Formula  Symmetry  System  Method  Result  measured
zinc-blende HgSe  F-43m  -  revPBE+D3(BJ)  mean atomic volume 29.2 Å³/atom  volume 28.15 Å³/atom (diffraction)
Co1 Fe4 Ni4 Pt1  Pm  +1.5% equibiaxial strain in (001)  EAM (force field)  mean atomic volume 11.6 Å³/atom  -
In1 N4 Sc2 Y1  P2/m  +1% axial strain in the [001] direction  PBEsol  electron effective mass 0.27 m_0  -
cubic perovskite LaAlO3  -  ε_biax = +1% in the (001) plane, all other strains zero  PBE+D3(BJ)  elastic strain energy 2.970 meV/atom; mean in-plane stress (negative in compression) 4.519 GPa  -
MgS  P63mc  +1.2% biaxial strain in the (0001) plane  HSE06@PBE  theoretical E_gap 4.47 eV  -
Ge3 N8 Si3  Cc  P = 20 GPa  MACE-MPA-0 (machine-learned potential)  mean atomic volume 10.6 Å³/atom  -
H2 O2 Zn1  -  freestanding sheet  PBE+D3  CBM depth below vacuum 1.15 eV  -
Eu1 Ge1 Ru2  P6_3/mmc  -  PBE+U  maximum site-projected spin moment 6.690 μ_B  -